Simulation summary

Formula, Space group, System, observed, Theory, Remark, Result
Ca3MgSO3, Amm2, -, -, DFT-PBEsol, -, hole effective mass mh* harmonically averaged over directions 0.704 m_e; highest Gamma-point phonon wavenumber of the calculated cell 437.8 cm-1
Ti3Br2Cl4, P1, -, -, DFT (LDA), doubtful, hole effective mass mh* harmonically averaged over directions 0.911 m_e
Ga4Al2PAs5, R3, -, -, DFT-r2SCAN, -, hole effective mass mh* harmonically averaged over directions 0.229 m_e
Mg2HfGeO6, R3, -, -, TM, doubtful: the cell isn't fully relaxed, hole effective mass mh* harmonically averaged over directions 1.677 m_e; mixing energy relative to MgGeO3 and MgHfO3 in the R-3 structure 30.04 meV atom⁻¹
K2Ir2Te3Se, Cm, -, -, DFT-PBEsol, -, hole effective mass mh* harmonically averaged over directions 0.978 m_e; mixing energy relative to KIrTe2 and KIrSe2 in the R-3m structure 17.43 meV atom⁻¹
Al4GaN3As2, P1, -, -, DFT-r2SCAN, doubtful, hole effective mass mh* harmonically averaged over directions 1.477 m_e
SrTeF6, C2/m, -, -, DFT-PBEsol, doubtful, hole effective mass mh* harmonically averaged over directions 1.152 m_e
GeSSe, Pccm, -, -, rVV10, -, hole effective mass mh* harmonically averaged over directions 2.128 m_e; highest Gamma-point phonon wavenumber of the calculated cell 405.5 cm-1
ordered MgS0.2Se0.8, Immm, -, -, r2SCAN+D3(BJ), -, hole effective mass mh* harmonically averaged over directions 0.599 m_e
Ag4SiSe4, Cm, -, -, r2SCAN+D3(BJ), -, hole effective mass mh* harmonically averaged over directions 1.492 m_e
Al3Ga3S6Te2Se, Cm, -, -, DFT-r2SCAN, -, hole effective mass mh* harmonically averaged over directions 0.628 m_e; mixing energy relative to AlGaS2Se and AlGaS2Te in the Cm structure 0.989 meV atom⁻¹
orthorhombic CsPbBr3, -, -, hole mass 0.26 m_e (angle-resolved photoelectron spectroscopy), DFT-r2SCAN, -, hole effective mass mh* harmonically averaged over directions 1.573 m_e
ordered Hg0.25Zn0.75Te, Cm, -, -, BEEF-vdW, -, hole effective mass mh* harmonically averaged over directions 0.130 m_e
Sn2PbP2Se6, P-3, -, -, DFT-r2SCAN, -, hole effective mass mh* harmonically averaged over directions 0.229 m_e; G_Hill 11.15 GPa; Young's modulus (Voigt–Reuss–Hill average) 30.37 GPa; second-order elastic constant C11 52.41 GPa; second-order elastic constant C12 36.38 GPa; second-order elastic constant C13 24.23 GPa
Cs3RbNa2As2, P3m1, -, -, DFT-PBEsol, -, hole effective mass mh* harmonically averaged over directions 2.308 m_e; G_Hill 7.37 GPa; Young's modulus (Voigt–Reuss–Hill average) 18.38 GPa; highest Gamma-point phonon wavenumber of the calculated cell 146.7 cm-1; mixing energy relative to Rb2NaAs and Cs2NaAs in the P63/mmc structure 3.038 meV atom⁻¹; Poisson's ratio (Voigt–Reuss–Hill average) 0.247
SrMgO2, P3121, -, -, HSEsol, -, hole effective mass mh* harmonically averaged over directions 3.027 m_e; G_Hill 42.61 GPa; Young's modulus (Voigt–Reuss–Hill average) 111.8 GPa; second-order elastic constant C11 165.8 GPa; second-order elastic constant C12 84.03 GPa; second-order elastic constant C13 61.36 GPa
AgBSe2, P-1, "atomically thin sheet, number of layers: 2", -, r2SCAN+rVV10, -, hole effective mass mh* harmonically averaged over directions 1.770 m_e
Cs2Li2SeS, P-1, -, -, DFT-r2SCAN, -, hole effective mass mh* harmonically averaged over directions 1.442 m_e; mixing energy relative to CsLiSe and CsLiS in the Cmcm structure 1.674 meV atom⁻¹
ZnHg2SeTe2, C2, -, -, AM05, doubtful, hole effective mass mh* harmonically averaged over directions 0.620 m_e
As2OS2, C2/m, -, -, SOGGA, -, hole effective mass mh* harmonically averaged over directions 0.916 m_e
MgI2, P3m1, "atomically thin sheet, 1 ML", -, r2SCAN+D3(BJ)+SOC, -, hole effective mass mh* harmonically averaged over directions 0.472 m_e
Tl2HfSe3, P2_1/m, "atomically thin sheet, number of layers: 2", -, DFT-r2SCAN, -, hole effective mass mh* harmonically averaged over directions 0.430 m_e
BaCa4TeSe4, C2/m, -, -, DFT-PBEsol, -, hole effective mass mh* harmonically averaged over directions 0.416 m_e; highest Gamma-point phonon wavenumber of the calculated cell 209.6 cm-1; mixing energy relative to BaCa4Te5 and BaCa4Se5 in the C2/m structure 7.414 meV atom⁻¹
Al3Sc6InGa2N12, P-1, -, -, DFT-PBEsol, -, hole effective mass mh* harmonically averaged over directions 0.630 m_e; mixing energy relative to AlSc2InN4 and AlSc2GaN4 in the P2/m structure 6.588 meV atom⁻¹
CdGa2SiAs4, I-42m, -, -, DFT-PBEsol, -, hole effective mass mh* harmonically averaged over directions 0.067 m_e; G_Hill 37.65 GPa; Young's modulus (Voigt–Reuss–Hill average) 95.36 GPa; second-order elastic constant C11 104.1 GPa; second-order elastic constant C12 49.54 GPa; second-order elastic constant C13 51.61 GPa
BaSbO3, C2/m, -, -, DFT (LDA), doubtful, hole effective mass mh* harmonically averaged over directions 0.641 m_e
Zn2Sn2SiGeO10, C2, -, -, DFT-PBEsol, doubtful, hole effective mass mh* harmonically averaged over directions 1.452 m_e
Sr5CaO6, C2/m, -, -, DFT-r2SCAN, -, hole effective mass mh* harmonically averaged over directions 0.900 m_e
Mg2VI6, P-31m, "atomically thin sheet, number of layers: 2", -, rVV10, doubtful, hole effective mass mh* harmonically averaged over directions 2.392 m_e
Cs6GaBAs4, C2, -, -, PBEsol+D3(BJ), doubtful, hole effective mass mh* harmonically averaged over directions 1.231 m_e
Ti2Ru3Sb2, R3m, -, -, DFT-r2SCAN, -, hole effective mass mh* harmonically averaged over directions 0.633 m_e
CoPSe, Pca2_1, -, -, HISS, doubtful, hole effective mass mh* harmonically averaged over directions 0.314 m_e